Simulation summary

At the SevenNet-l3i5 (machine-learned potential) level, triclinic CuFeCl3I in P1 (remark: not the ground state) shows a formation energy per atom of -0.66 eV per atom.

According to PBEsol, Ti2GeN in P63/mmc has a formation energy per atom of -1.37 eV per atom.

According to r2SCAN, triclinic Os9O10 in P-1 has a V/N of 11.5 Å³ per atom.

According to PBEsol0, Hf2Zr2SSe7 in P3m1 has a calculated band-gap energy of 1.63 eV.

At the HSE06 level, tetragonal LiGa3As2Se2 in P-4m2 shows a V/N of 23.1 Å³ per atom.

According to CAM-B3LYP, tetragonal MnGe4S5 in I4 (ferromagnetic (101) sheets with alternating magnetization) has a maximum local spin moment of 4.470 μB.

Measurements on unstrained Co2B (I4/mcm) find an ordered moment of 0.764 μB (for Co, saturation magnetization). At the PBEsol level, Co2B in I4/mcm (+2.4% biaxial strain in the (001) plane) shows an electronic DOS in a window of about ±0.2 eV centered on the Fermi energy of 1.273 states/eV per atom, a spin polarisation near the Fermi level of -53.29 %, a maximum local spin moment of 0.933 μB, a MCA energy (positive for easy-axis anisotropy) of -0.074 meV per atom, a magnetocrystalline anisotropy constant K (K > 0 for an easy axis) of -1.384 MJ/m³ and a μ_orb of the most magnetic element of 0.035 μB.

According to PBEsol, monoclinic TiMnAu6 in C2/m has a formation energy per atom of -0.19 eV per atom.

At the rev-vdW-DF2 level, orthorhombic AlB3N3P in Imm2 (remark: doubtful) shows an electronic DOS in a window of about ±0.2 eV centered on the Fermi energy of 0.168 states/eV per atom.

At the HSE06+D3(BJ) level, monoclinic C14H8N2 in P2_1 (P = 3 GPa) (remark: doubtful: the cell isn't fully relaxed) shows a calculated lowest direct band-gap energy E_dir of 3.248 eV and a harmonic average of the effective mass of holes over crystal directions of 1.768 mₑ.

According to optB88-vdW, an ultrathin sheet of SnMoTe4 has an electronic DOS in a window of about ±0.2 eV centered on the Fermi energy of 0.758 states/eV per atom.

At the HSE06 level, tetragonal ordered Mg0.25Cd0.75Te in I-42m (-1.5% (110) biaxial strain) shows a calculated lowest direct band-gap energy E_dir of 1.920 eV, a harmonic average of the effective mass of holes over crystal directions of 0.291 mₑ, a total energy per atom referenced to zero strain of 3.445 meV per atom and a mean in-plane normal stress in the tension-positive convention of -0.971 GPa.

At the PET-OMAD-S+D3(BJ) (machine-learned potential) level, trigonal BiGaSO6 in P312 shows a V/N of 11.1 Å³ per atom.

At the PET-MAD-S 1.6 (machine-learned potential) level, orthorhombic MgHF in Ima2 shows a V/N of 10.6 Å³ per atom.

According to HSE12s, rhombohedral Hf5C4O in R-3m has an electronic DOS in a window of about ±0.2 eV centered on the Fermi energy of 0.235 states/eV per atom.

At the r2SCAN level, Ag4Co in Ibam (-0.75% uniaxial strain along [100]) shows an electronic DOS in a window of about ±0.2 eV centered on the Fermi energy of 0.420 states/eV per atom, a spin polarisation near the Fermi level of -36.00 %, a maximum local spin moment of 1.996 μB, a total energy per atom referenced to zero strain of 0.091 meV per atom and a uniaxial normal stress (compression negative) of -0.331 GPa.

According to AM05, Mn2Fe3Pt5 in P4/mmm (on the lattice of Mn2Fe3Ni5) (remark: doubtful) has an electronic DOS in a window of about ±0.2 eV centered on the Fermi energy of 1.109 states/eV per atom, a spin polarisation near the Fermi level of -7.89 % and a maximum local spin moment of 1.820 μB.

At the optPBE-vdW level, tetragonal Zr5Ni4Al in P4/m (ε_[110] = +0.8%, uniaxial) shows an electronic DOS in a window of about ±0.2 eV centered on the Fermi energy of 0.711 states/eV per atom.

At the GW (G0W0@HSE06) level, In3GaAl2As6 in C222 shows a calculated band-gap energy of 1.37 eV.

At the r2SCAN+D4 level, trigonal In2Al4P3Sb3 in P3m1 shows a calculated band-gap energy of 0.00 eV.

Experimentally, GeS (amorphous) has a density of 3.31 g/cm³. According to r2SCAN+rVV10, monoclinic GeS in P2_1/m has a mass density of 4.209 g/cm^3, an average nearest-neighbour interatomic distance of 2.435 Å, a cell length a of 4.344 Å, a lattice constant b of 3.634 Å, a lattice parameter c of 5.615 Å and a conventional unit cell angle β of 111.2 deg.

According to AM05, tetragonal Sr4Sc2C in I4_1/amd (remark: doubtful: a missing or small moment may come from starting with too little spin, or none) has an electronic DOS in a window of about ±0.4 eV centered on the Fermi energy of 2.032 states/eV per atom.

According to EAM (force field), Co4Pd3Pt2 in C2/m has a modulus of rigidity (Hill average) of 63.58 GPa, a Hill Young's modulus E_H of 174.4 GPa, a ν_VRH of 0.372, a longitudinal sound velocity v_l (polycrystalline) of 4.854 km s⁻¹, a polycrystalline shear wave velocity of 2.193 km s⁻¹ and a Debye temperature Θ_D from the average sound velocity of 311.6 K.

According to r2SCAN+D3(BJ), orthorhombic Ba4Au2BiP in Pmmm (remark: doubtful: it includes the strain energy of another functional's geometry) has a formation energy per atom of -1.04 eV per atom.

According to r2SCAN, Fe4Ir8In3Ga in Pm-3m (on the lattice of Fe4Co8In3Ga) has a magnetic moment of 1.10 μB per atom.

According to PBEsol, trigonal Nb3Mn8Zn in P3m1 has a V/N of 12.4 Å³ per atom.

According to HSE06, monoclinic Na2ZnSnSSe3 in Cm has a V/N of 25.5 Å³ per atom.

In experiments on AuVS2 (P63/mmc) at ambient pressure, the volume is 16.49 Å³/atom (diffraction). According to PET-MAD-S 1.6 (machine-learned potential), rhombohedral AuVS2 in R-3m (P = 15 GPa) has a V/N of 15.3 Å³ per atom.

At the PBEsol level, tetragonal EuCuSF in P4/nmm shows a maximum local spin moment of 6.614 μB.

According to PBE0, bromoform (CHBr3) in P6_3 (P = 8 GPa) has a calculated lowest direct band-gap energy E_dir of 5.304 eV.

According to PET-MAD-S 1.6 (machine-learned potential), Pd4Ag2ZnGa in P4/mmm has a softest optical mode frequency at q = 0 (negative if unstable) of 100.4 cm-1.

According to MACE-MPA-0 (machine-learned potential), tetragonal NiCu4 in P4_2/m (P = 12 GPa) has a V/N of 10.9 Å³ per atom.